| formula | space group | system | theory | remark | calculated E_g [eV] | experimental value |
|---|---|---|---|---|---|---|
| AlAsIn₃Sb₃ | Cm | - | DFT (PBEsol) | doubtful: the gap is so narrow that the bands may be crossed or inverted | 0.02 | - |
| C₃Si₇Sn₂ | Cm | - | vdW-DF2 | - | 0.00 | - |
| La₆S₂SeTe₃ | C2/m | - | HLE17 | - | 0.00 | - |
| HfMn₂P₂ | - | film with its surfaces parallel to the (100) planes, ca. 8 Å thick, in the ordered crystal's own setting, outermost Mn sites occupied by Fe | DFT (PBEsol) | - | 0.00 | - |
| yttrium bromide (YBr₃) | R3̄ | atomically thin sheet, 1 ML | rVV10 | - | 3.92 | - |
| AlAsSiS | P3m1 | - | GW (G0W0 from HSE06) | - | 2.28 | - |
| PtSeS | P3m1 | - | HSE06+D3(BJ) | - | 0.43 | - |
| MnGa2O4 | C2/m | (010) surface, 4.5 Å film | DFT (r2SCAN) | not the ground state | 0.67 | - |
| Au₂CaMg | - | film with its surfaces parallel to the (101̄0) planes, ca. 9 Å thick, in the ordered crystal's own setting, outermost Au sites occupied by Cu | hybrid DFT (HSE06) | - | 0.00 | - |
| Ru₂SiTi | Fm3̄m | - | HISS | - | 1.04 | band gap 0.24 eV (polycrystal) |
| CaMnRuSi2 | I-4m2 | (100) surface, 6.0 Å film | hybrid DFT (HSE06) | - | 0.00 | - |
| Al₄GaN₂P₃ | I4̄m2 | (100) surface plane, thickness t = 3.6 Å | hybrid DFT (HSE06) | - | 2.09 | - |
| Ag₃HfPt₂Sc₂ | Amm2 | - | DFT (PBEsol) | - | 0.00 | - |
| GeNSc₂ | P6₃/mmc | - | r2SCAN+rVV10 | - | 0.00 | - |
| Al₄IrRh | C2/m | (010) surface plane, thickness t = 3.6 Å | DFT (r2SCAN) | - | 0.00 | - |
| Se₄Ta₃Te₂ | Cm | - | rVV10 | - | 0.00 | - |